DFT results

LuNb₅C₆ (C2/m, monoclinic) by r2SCAN => net magnetization 0.00 Bohr magnetons per atom
Cs₆K₄Pd₃Pt₂C₁₀ (P1, triclinic) by r2SCAN => shear modulus 13 GPa, modulus of elasticity 35 GPa
KCuTe4 (P212121), temperature: 300 by Boltzmann equation in PET-MAD, on a structure that the potential relaxed and DFT didn't => average lattice thermal conductivity at 300 K from the Boltzmann transport equation with a machine-learned potential 0.36 W m-1 K-1, largest principal value of the lattice thermal conductivity tensor at 300 K (machine learning interatomic potential, phonon BTE) 0.60 W m-1 K-1, min. principal κ_L (300 K, BTE, MLIP) 0.22 W m-1 K-1, ratio of maximum to minimum directional lattice thermal conductivity at 300 K from the Boltzmann transport equation with a machine learning interatomic potential 2.78, average isotopically pure lattice thermal conductivity at 300 K (BTE, machine-learning potential) 0.36 W m-1 K-1, phonon ⟨Γ/ω⟩ at 300 K (MLIP, BTE) 5.47 %
Ag2NOF7 (C2) by HSE06 => calculated minimum vertical gap between the valence and conduction bands 3.43 eV
W₂ReC₃(213̄0) surface (P6̄m2, hexagonal) by r2SCAN => surface energy γ 3.79 J/m^2
Li₂Ca₂Cu₃Zn₁₂ (R3̄m, rhombohedral) by r2SCAN => V/N 15.4 Å3/atom
Hf2O (P-3m1), (01-11) surface by PBEsol => surface energy γ 1.81 J/m^2
WTc₄Si₃ (I4/mcm, tetragonal) by r2SCAN => net magnetization 0.00 Bohr magnetons per atom
ε-Bi₂O₃ by r2SCAN => compression modulus 28 GPa [expt.: Bi2O3 (alpha, monoclinic, P21/c): bulk modulus = 85.4 GPa (powder, 300 K, high-pressure synchrotron XRD)]
V₂W₂O₁₁ (C2/m, monoclinic) by r2SCAN+U => high-frequency dielectric constant ε_∞ 5.38, lowest optical phonon frequency 11 cm-1, max. Gamma-point phonon frequency (incl. LO/TO splitting) 1068 cm-1, maximum principal refractive index n_max 2.49, max. principal BEC of V 6.84 e
Fe₈Co₂Ga (C2/m, monoclinic) by r2SCAN => net magnetization 2.27 Bohr magnetons per atom
SiClF₃(134̄1) surface (R3m, rhombohedral) by r2SCAN+rVV10 => surface energy γ 0.09 J/m^2
cinnabar-type HgSe by DD-RSH-CAM with spin-orbit coupling => calculated lowest direct band-to-band transition energy minus band gap in DD-RSH-CAM 0.03 eV
ThPaGeTe (P4/nmm, tetragonal) by r2SCAN => V/N 26.1 Å3/atom
MgAu2O4 (I41/a) by r2SCAN => calculated density 9.66 g cm⁻³, decomposition energy (negative if stable) -17 meV atom⁻¹, E_coh per atom 3.81 eV atom⁻¹
TeSeO₄ (P2₁, monoclinic) by HSE06 => calculated E_gap 4.22 eV
In₂Ga₄O₉ (P6₃/mcm, hexagonal) by r2SCAN => formation enthalpy -1.98 eV atom⁻¹
V₃O₇ (I4/mmm, tetragonal) by r2SCAN => calculated density 3.80 g cm⁻³, decomposition energy (negative if stable) 5 meV atom⁻¹, E_coh per atom 5.92 eV atom⁻¹, DOS(E_F) 0.11 per eV per atom [expt.: V3O7 (C2/c): density = 3.46 g/cm³ (single crystal, macroscopic density)]
AcScO₃(112̄0) surface (R3̄c, rhombohedral) by r2SCAN => surface energy γ 1.25 J/m^2
Sc₂Tc₃Ru(101̄3) surface (P6₃/mmc, hexagonal) by r2SCAN => surface energy γ 2.36 J/m^2
MgZr₂N₃ (P3̄m1, trigonal) by r2SCAN+rVV10, for the best-conducting or the mean polarisation (remark: above a zero of ε1 at 1.47 eV that is too damped to count) => lowest plasmon energy for the most conductive or the average polarisation 13.18 eV
Cs₆TlMnO₆(111) surface (P2₁/m, monoclinic) by r2SCAN => surface energy γ 0.17 J/m^2
CuAlSi2P4 (Pc) by r2SCAN with the gap of HSE06, with independent particles => highest principal refractive index n_max (1310 nm) 3.22
Pb4Sn2SbAsO13 (C2) by r2SCAN => formation enthalpy -1.54 eV atom⁻¹
Li₃Nb₄O₇F (P6₃mc, hexagonal) by HSE06 => calculated minimum vertical gap between the valence and conduction bands 2.06 eV, calculated density 5.66 g cm⁻³, decomposition energy (negative if stable) 94 meV atom⁻¹
TiAl₂B₆(0001) surface (P6/mmm, hexagonal) by r2SCAN => surface energy γ 1.39 J/m^2
Hf₃VB₈ (P6/mmm, hexagonal) by r2SCAN => V/N 9.3 Å3/atom
Ca₃LaInO₄ (I4mm, tetragonal) by r2SCAN => avg. imaginary dielectric constant from band-to-band transitions (800–2500 nm) 10.9, mean absorption cross section per unit volume of a small sphere in water at wavelengths from 700 to 1350 nm 8.8 μm² per μm³, mean absorption cross section per unit volume of a small sphere in water at wavelengths from 400 to 700 nm 25.0 μm² per μm³
Na3Zr4Se7 (C2/m) by r2SCAN, from the optical spectrum => ω_p,intra 1.91 eV
Bi₂O₂Te (I4/mmm, tetragonal) by r2SCAN with the gap of HSE06, with independent particles => Im(ñ) of the film at 248 nm 2.84, film n at 248 nm 2.06
Ti3ON (R-3), compare: mixture by PBEsol => V_0 (PBEsol) 10.90 Å3/atom, PBEsol formation enthalpy ΔH_f at 0 K -1.935 eV atom⁻¹
Li₁₆Cu₅Al₁₁ (F4̄3m, cubic), wavelength: 633, thickness: 10 by PBEsol, from the optical spectrum => ω_p,intra 5.92 eV